First-principles data

Ga5NPAs3 [P1], P1 configuration, 45% heteroatomic pairs by PET-OMat-S (machine-learned potential) => volume 20.3 Å³ per atom
Cu2MoSe4 [Ama2] by PET-OMat-S (machine-learned potential) (remark: doubtful: it includes the strain energy of another functional's geometry) => energy of formation -0.11 eV per atom
L12 TiAl3 [Pm-3m], +1.5% biaxial strain in the (001) plane by hybrid DFT (HSE06) => density of states within about 0.2 eV of the Fermi level 0.461 states/eV per atom, mean Fermi velocity 6.448 10⁵ m/s
Si2N2O [Cmc21], +1.2% shear strain between [100] and [001] by DFT (r2SCAN) => theoretical band gap 5.63 eV
InGaB4As6 [Cm], -2% [001] uniaxial strain by PBE0 => theoretical smallest direct gap 1.732 eV
ReMo2PtTe8 [P2/m] by rev-vdW-DF2 => energy of formation 0.01 eV per atom
Hf5WZn2 [I4/mmm] by DFT (PBEsol) (remark: doubtful: it relaxed to a cell whose proportions differ from the given one's by over 8%) => lowest optical phonon at the zone centre (negative if imaginary) 60.05 cm⁻¹
D019 MoIr3, ε_biax = -1.5% in the (0001) plane by MACE-MPA-0 (machine-learned potential) => volume 14.2 Å³ per atom [experiment: unstrained MoIr3 (P63/mmc): volume 14.29 Å³/atom (diffraction)]
CoGaO3 [P63/mmc] by hybrid DFT (HSE06) => onset of strong absorption (10 per μm) 4.287 eV, reflectance at 589 nm 14.85 %, refractive index at 589 nm 2.254, extinction coefficient at 589 nm 0.000, refractive index at 193 nm 2.289, extinction coefficient at 193 nm 1.544
KSbI4 [C2/m] by rev-vdW-DF2 (remark: doubtful) => hole mass (harmonic mean over directions) 0.603 m_e
Rb2TiWN4 [I-4], +1% biaxial strain in the (001) plane by DFT (PBEsol) => theoretical smallest direct gap 1.845 eV
SrAg2Te2 [I4/mmm] by HISS => mean electron mass 0.24 electron masses
Mn2Zr2CSi2 [I4/mmm] by DFT (r2SCAN) => density of states within about 0.2 eV of the Fermi level 0.350 states/eV per atom, spin polarisation near the Fermi level 20.94 %, largest spin moment on one atom 2.859 μB
MgV2P2O10 [C2/m] by hybrid DFT (HSE06) => largest spin moment on one atom 1.042 μB
Cu6SnO8 [Fm-3m], 1.5 GPa by DFT (PBEsol) => density of states within about 0.4 eV of the Fermi level 0.434 states/eV per atom
Na3Ca3Sb2Bi [P-62m], in the unit cell of Na3Sr3Sb2Bi by DFT (PBEsol) => theoretical band gap 0.41 eV
indium(II) sulfide [Pnnm], under +1.5% shear between [010] and [001] by DFT (PBEsol) => mean electron mass 0.24 electron masses [experiment: unstrained InS (orthorhombic, Pnnm): electron mass 0.4 m_e]
Ru3Al2Si [Cmmm] by hybrid DFT (HSE06) => density of states within about 0.2 eV of the Fermi level 0.350 states/eV per atom
CTe2 [P42/mnm] by r2SCAN+D3(BJ) => energy of formation 1.15 eV per atom
ZrTaMo4 [Cmmm], under +3.6% shear between [010] and [001] by DFT (r2SCAN) => mean distance to the nearest neighbour 2.708 Å, shortest distance from Ta to its first shell of neighbours 2.802 Å, longest distance from Ta to its first shell of neighbours 3.210 Å
HfZr2SiO8 [Pmmn] by TPSS => mean electron mass 0.98 electron masses
CsHgTlCl6 [P312], +1% [11-20] uniaxial strain by MVS => mean electron mass 1.12 electron masses
Ta2NbIr3Ga3 [Amm2] by DFT (PBEsol) => density of states within about 0.2 eV of the Fermi level 0.373 states/eV per atom
tin ditelluride [P-3m1] by rev-vdW-DF2 (remark: without LO-TO splitting) => top optical phonon 139 cm⁻¹